DFT results

At the DFT-HSE06 level, Al4 N5 Sc1 [Immm] (-3.6% equibiaxial strain in (001), other strain components zero) shows a calculated electronic band gap of 2.76 eV. Experimentally, Sc0.20Al0.80N (wurtzite, P63mc) has a band gap of 5.4 eV (film, optical absorption).
According to DFT (LDA), alpha-cobalt [P6_3/mmc] (moments alternating up-down-up-down) has a calculated electronic band gap of 0.00 eV. Experiment gives Co (P63/mmc) a band gap of 0 eV (a metal, no gap).
At the vdW-DF-cx level, Sc2ZrPd [P4/mmm] shows a calculated electronic band gap of 0.00 eV.
According to DFT-HSE06, Hg1 Pb4 Se1 Te4 [I4/mmm] has a calculated electronic band gap of 0.47 eV.
According to DFT-r2SCAN, Cd2 Mg1 S1 Se2 [P-3m1] has a calculated electronic band gap of 0.88 eV.
According to DD-r2SCANH, C4H12CdI2N4Se4 [Fdd2] has a calculated electronic band gap of 4.08 eV.
At the DFT-HSE06 level, platinum(II) bromide [Pa-3] shows a calculated electronic band gap of 0.00 eV.
According to DFT-PBEsol, Co2 Pd1 Sc4 Zn1 [R-3m] (magnetic ordering: ferromagnetic) has a calculated electronic band gap of 0.00 eV.
According to r2SCAN+SOC, Cu3 Ga8 Ir1 [Pm-3m] has a calculated electronic band gap of 0.00 eV.
According to r2SCAN+rVV10, Co1 Cu1 Nb1 [P6_3/mmc] has a calculated electronic band gap of 0.00 eV.
At the rVV10 level, 2H-niobium diselenide [P6_3/mmc] (uniaxial strain ∥ [11-20]: +2%, transverse dimensions constant) shows a calculated electronic band gap of 0.00 eV. Experimentally, unstrained NbSe2 (P63/mmc) has a band gap of 0 eV (a metal, no gap).
At the DFT-HSE06 level, Cd2 Cu1 Sc1 Te4 [C2] shows a calculated electronic band gap of 2.28 eV.